GGA-PBEsol gives AsPdRh (space group P-62m, No. 189) (+2% uniaxial strain along [0001]) a volume of 15 Å³/atom.
GGA-PBEsol predicts that BaCF2MnO3 (space group P6_3/m, No. 176) (spins ferromagnetic) has a volume of 13 Å³/atom. Measurements on BaCF2MnO3 (P63/m) find a volume of 12.95 Å³/atom (diffraction).
GGA-PBEsol predicts that Cr4CP3 (space group C2) (at 4 GPa) has a volume of 10 Å³/atom.
MACE-MPA-0 (machine-learned potential) gives PbRu2S6 (space group P-31m, No. 162) (at 2 GPa) a volume of 19 Å³/atom.
MACE-MPA-0 (machine-learned potential) predicts that HfKO6TiY (space group F-43m, No. 216) has a volume of 13 Å³/atom.
GGA-PBEsol gives TbMnSb2 (space group P4/nmm) a volume of 22 Å³/atom.
r²SCAN gives CaMg2Ge2 (space group I4/mmm) a volume of 22 Å³/atom.
GGA-PBEsol predicts that Al2CuNi (space group Cmme, No. 67) has a volume of 12 Å³/atom.